Simulation summary

VIrPd (P6<sub>3</sub>/mmc, no. 194)
functional: r2SCAN
heat of formation: -0.2 eV per atom

magnesium metastannate (R3c, no. 161)
functional: HSE06
calculated VBM–CBM gap: 4.1 eV
experimental value: MgSnO3 (phase not stated): optical gap = 3.38 eV (film, direct allowed, spray-deposited from 1:1 Mg:Sn solution, annealed at 500 C, Tauc plot)

Ta4SiC2As (P-6m2)
functional: HISS+SOC
calculated VBM–CBM gap: 0.0 eV

sodium ozonide (P2<sub>1</sub>, no. 4)
functional: PBEsol
softest optical mode frequency at q = 0 (negative if unstable): 72.01 cm⁻¹

Ga<sub>2</sub>CO (R-3m, no. 166)
functional: r2SCAN50
mean atomic volume: 11 Å^3/atom

Cd2Mg2S3Se (Pmm2), at 2 GPa
functional: CHGNet 0.3.0+D3(BJ) (machine-learned potential)
mean atomic volume: 24 Å^3/atom

B2 strontium telluride
functional: r2SCAN
calculated minimum vertical band gap: 0.909 eV
experimental value: SrTe (Fm-3m): smallest direct gap = 3.6 eV (optical spectroscopy)

Co4PtNi (P6/mmm), at 12 GPa
functional: MS-B86bl
magnetization M: 1.4 Bohr magnetons per atom

MnRuCoAl (F-43m)
functional: r2SCAN
remark: without LO-TO splitting
ω<sub>max</sub>(Γ): 341 cm⁻¹

MnAu5 (P-62m), at 3 GPa
functional: r2SCAN
magnetization M: 0.7 Bohr magnetons per atom

B2 NiMn
functional: LDA
remark: without LO-TO splitting
ω<sub>max</sub>(Γ): 266 cm⁻¹

LaYRu<sub>2</sub>Co<sub>2</sub>B<sub>4</sub> (C222, no. 21), +0.75% uniaxial strain along [100]
functional: PBEsol
softest optical mode frequency at q = 0 (negative if unstable): 115.7 cm⁻¹